First-principles data

ordered Ge0.25Si0.75 (Pmm2), at 1 GPa | GGA-PBEsol (remark: doubtful) | average electron effective mass 0.33 m0
ordered Hf0.4Zr0.6Se2 (I4/mmm) | LAK (remark: doubtful) | D(E) averaged from about 0.4 eV below to about 0.4 eV above EF 0.256 states/eV per atom
ordered AlSe0.75S0.25 (P3m1) | DFT-LDA | volume 23 Å³ per atom
ordered Mo0.75W0.25S2 (Imm2), +1.5% biaxial strain in the (010) plane | GFN1-xTB (tight binding) (remark: doubtful: it relaxed to a cell whose proportions differ from the given one's by over 8%) | average electron effective mass 0.79 m0
ordered Ba0.5Sr0.5TiO3 (P4/mmm), +1.5% biaxial strain in the (001) plane | GGA-PBE | average electron effective mass 0.58 m0
ordered Sn0.25Ge0.75 (R3m) | DFT-LDA | volume 25 Å³ per atom
lithium cesium molybdate (CsLiMoO4) (Cm) | DFT-LDA | calculated band gap 3.9 eV; vs experiment: CsLiMoO4 (F-43m): optical gap 4.2 eV (single crystal, optical absorption edge)
tungsten(VI) oxide (WO3) (Cmcm) | r²SCAN | cell length a 5.467 angstrom | lattice parameter b 5.496 angstrom | unit cell dimension c 7.480 angstrom | density 6.851 g/cc | nearest-neighbor distance averaged over all atoms 1.811 angstrom | shortest bond length from W to its first coordination sphere 1.783 angstrom; vs experiment: WO3 (P21/c): density 7.16 g/cm³ (specific gravity)
ordered MoSe0.75Te1.25 (Pm), -1% biaxial strain in the (001) plane | DFT-LDA | harmonic average of the effective mass of holes over crystal directions 1.360 m0
ordered W0.75Mo0.25S1.5Se0.5 (P3m1) | PBE+D3(BJ) | volume 18 Å³ per atom
ordered Hf0.5Ti0.5TaSi2 (Pmmm) | GGA-PBE (remark: doubtful: it includes the strain energy of another functional's geometry) | E_f -0.3 eV per atom
ordered AlP0.5As0.5 (P-4m2) | GGA-PBE (remark: without LO-TO splitting) | highest phonon wavenumber at q = 0 (without LO–TO splitting) 406 cm-1
sodium ferrite (NaFeO2) (R-3m), spins alternating (11-20) planes | WC | calculated band gap 0.0 eV
WTiO4 (Cmmm), -2% biaxial strain in the (010) plane | r²SCAN | DOS(EF) 0.572 states/eV per atom
Ag2CuAl (P-6m2), at 4 GPa | GGA-PBEsol | D(E) averaged from about 0.2 eV below to about 0.2 eV above EF 0.203 states/eV per atom
B2 NiAl (Pm-3m), +1% biaxial strain in the (001) plane, other dimensions held | MEAM (force field) | total energy per atom referenced to zero strain 2.394 meV per atom | average in-plane stress (tensile positive) 3.119 GPa
ordered Mg0.2Zn0.8S (R3m) | GGA-PBEsol | harmonic average of the effective mass of holes over crystal directions 0.464 m0
TaMoSe3Te (P3m1) | rev-vdW-DF2 | D(E) averaged from about 0.2 eV below to about 0.2 eV above EF 0.598 states/eV per atom
ordered Sc0.5Al0.5N (P3m1), at 20 GPa | GGA-PBE | volume 11 Å³ per atom
CaLaAlO4 (I4mm) | GGA-PBE | E_f -3.1 eV per atom
bismuth(III) telluride (Bi2Te3), nanosheet | HSE06@PBE | calculated band gap 1.4 eV
Ba2PCl (R-3m), +1.6% uniaxial strain along [11-20], other dimensions held | GGA-PBEsol (remark: without LO-TO splitting) | highest phonon wavenumber at q = 0 (without LO–TO splitting) 218 cm-1
Ga4AlN5 (R3m), +3.38% shear strain between [1-100] and [0001] | GFN1-xTB (tight binding) | total energy per atom referenced to zero strain 2.165 meV per atom | shear stress τ 1.599 GPa
gamma-gallium(II) selenide, +2.4% biaxial strain in the (0001) plane, other dimensions held | PET-OMAD-S+D3(BJ) (machine-learned potential) | lowest q = 0 optical phonon frequency ν_opt (minus sign if imaginary) 52.03 cm-1
Co3Cu3Ni2 (Pmm2) | PET-OMat-S (machine-learned potential) | E_f 0.1 eV per atom
barium aluminum niobate (Ba2AlNbO6) (P4/mmm), on the lattice of Ba2FeNbO6 | GGA-PBEsol | B0 145 GPa
HfNbTi2O8 (Pmmm) | SevenNet-0 (machine-learned potential) | E_f -3.0 eV per atom
HfZrS3O (Pm) | GGA-PBE | total energy with respect to the Amm2-ordered phase -8.820 meV per atom
Li4TaBiNb2O12 (R3), +3% uniaxial strain along [0001] | rev-vdW-DF2 (remark: doubtful: it includes the strain energy of another functional's geometry) | total energy per atom referenced to zero strain 2.681 meV per atom
LaRu3Si2 (P6/mmm), -1.5% uniaxial strain along [0001] | MACE-MPA-0 (machine-learned potential) (remark: without LO-TO splitting) | highest phonon wavenumber at q = 0 (without LO–TO splitting) 384 cm-1
Sn4C3Ge (P3m1) | rev-vdW-DF2 | volume 19 Å³ per atom
In4SbBi3 (I4mm) | GGA-PBE | cell length a 7.019 angstrom | unit cell dimension c 9.979 angstrom | density 8.161 g/cc | nearest-neighbor distance averaged over all atoms 3.106 angstrom